BaPb₂F₆ [#71]
functional: r²SCAN
CBM effective mass: 0.80 mₑ

Cd₃Hg₂Se₄Te [#8]
functional: HSE06
calculated E_gap: 0.58 eV

AuZn₂Ga [#123]
functional: WC
density of electronic states g(E) within roughly 0.2 eV on either side of the Fermi level: 0.280 states/eV per atom

KScTe₂ [#194]
functional: HSEsol
lowest optical phonon frequency at Γ (imaginary shown as negative): 31.84 cm⁻¹

LaAgCdAs2 [P3m1]
functional: PET-OMat-S (machine-learned potential)
G_Hill: 26.14 GPa
Young's modulus E in the Hill approximation: 68.71 GPa
elastic modulus C11: 114.4 GPa
elastic modulus C12: 38.20 GPa
elastic modulus C13: 37.79 GPa
elastic modulus C33: 99.47 GPa

Mg₃IrAu₂ [#123]
functional: PET-OMAD-S (machine-learned potential)
remark: without LO-TO splitting
highest-frequency Γ mode without LO–TO splitting: 316 cm⁻¹

GaAl2P3 [I-4m2], +2% biaxial strain in the (001) plane
functional: PBEsol
lowest optical phonon frequency at Γ (imaginary shown as negative): 108.8 cm⁻¹
lattice thermal conductivity at 300 K, averaged over x, y and z: 36.91 W/(m K)
lattice thermal conductivity κ⊥ (normal to c) at 300 K: 41.82 W/(m K)
directionally averaged lattice thermal conductivity at 300 K without isotope scattering: 37.66 W/(m K)

Li₃POSe₃ [#8]
functional: MACE-MPA-0 (machine-learned potential)
remark: without LO-TO splitting
highest-frequency Γ mode without LO–TO splitting: 878 cm⁻¹

HfPdTe₄ [#164]
functional: r²SCAN
formation enthalpy: -0.64 eV atom⁻¹

Nb₂ZnGa₅ [#65]
functional: PBEsol
density: 8.109 g/cc
average distance from each atom to its closest neighbor: 2.653 Å
a-axis length: 5.325 Å
b lattice parameter: 8.657 Å
c: 5.329 Å
mean Nb-site bond distance (CN = 12): 2.800 Å

HfNbCr₄ [#216]
functional: r²SCAN
a-axis length: 6.980 Å
density: 9.362 g/cc
average distance from each atom to its closest neighbor: 2.607 Å

Zr₄Se₃S [#107]
functional: LAK
remark: doubtful: it includes the strain energy of another functional's geometry
formation enthalpy: -1.33 eV atom⁻¹

AgAlTeSe [#24]
functional: PBEsol
polycrystalline P-wave velocity: 3.816 km s⁻¹
transverse elastic wave velocity in the polycrystal: 1.807 km s⁻¹
Debye temperature from elastic wave velocities: 202.1 K

In2Ga2As3Sb [Amm2]
functional: PET-MAD-S 1.6 (machine-learned potential)
Debye temperature from elastic wave velocities: 255.9 K

cristobalite-like BPO₄, at a pressure of 8 GPa
functional: MS2
V/N: 9.4 A^3/atom
measured: BPO4 (I-4) at ambient pressure: volume 10.38 Å³/atom (diffraction)

ScTaB4 [P6/mmm]
functional: PET-MAD-S 1.6 (machine-learned potential)
V/N: 9.5 A^3/atom